DFT results

With MACE-MPA-0 (machine-learned potential), we obtain for TiNiCoAl [P4mm] (remark: without LO-TO splitting) a top optical phonon of 358 cm⁻¹.
In experiments on unstrained Li2ZrTeO6 (R3), a = 5.172, c = 13.847 Å (diffraction). With DFT-PBE, we obtain for rhombohedral Li2ZrTeO6 [No. 146] (-1.6% biaxial strain in the (0001) plane) a lattice constant a of 5.140 Å, a lattice constant c of 14.19 Å, a density of 5.045 g/cm³, a mean distance to the nearest neighbour of 1.960 Å, a shortest distance from Li to its first shell of neighbours of 1.971 Å and a longest distance from Li to its first shell of neighbours of 1.983 Å.
Calculations on α-magnesium hydride [No. 136] (at 4 GPa) with PBE+D4 yield a hole mass (harmonic mean over directions) of 0.959 m_e.
Calculations on BaAl2SnO6 [P4/mmm] with DFT-PBEsol yield a density of 6.322 g/cm³, a mean distance to the nearest neighbour of 2.009 Å, a lattice constant a of 3.799 Å, a lattice constant c of 7.387 Å and a mean distance from the Sn site to its 12 nearest neighbours of 2.560 Å.
Calculations on trigonal PbSi7C8 [No. 156] (at 10 GPa) with DFT-PBEsol yield a volume of 10.7 Å³ per atom.
Calculations on orthorhombic Sr3ZrHfTiO9 [No. 38] (+0.75% biaxial strain in the (100) plane) with DFT-r2SCAN yield a longest distance from Ti to its first shell of neighbours of 2.024 Å and a strain normal to the (100) plane of -0.436 %.
With DFT-PBEsol, we obtain for monoclinic Pd2Ni5 [No. 12] (spins ferromagnetic) an energy of formation of 0.04 eV per atom.
With WC, we obtain for zinc-blende SiGe [F-43m] (remark: doubtful: it includes the strain energy of another functional's geometry) an energy relative to the Cm structure of -8.64 meV/atom.
Calculations on monoclinic Zr2Ti2NbN5 [No. 12] (-1% biaxial strain in the (001) plane) with DFT-PBEsol yield a density of states within about 0.2 eV of the Fermi level of 0.379 states/eV per atom, an energy relative to the unstrained cell of 3.813 meV/atom and a mean in-plane stress, positive in tension of -5.738 GPa.
Measurements on Se (P3221) find a highest zone-centre phonon of 237 cm⁻¹ (trigonal, A1 Raman). With r²SCAN+rVV10, we obtain for trigonal selenium (remark: without LO-TO splitting) a top optical phonon of 230 cm⁻¹.
With rev-vdW-DF2, we obtain for trigonal MnSnN2 [No. 156] an energy of formation of 0.05 eV per atom.
With DFT-PBE, we obtain for RbFeZr2O6 [Amm2] (remark: not the ground state) a net moment of 0.50 μB per atom.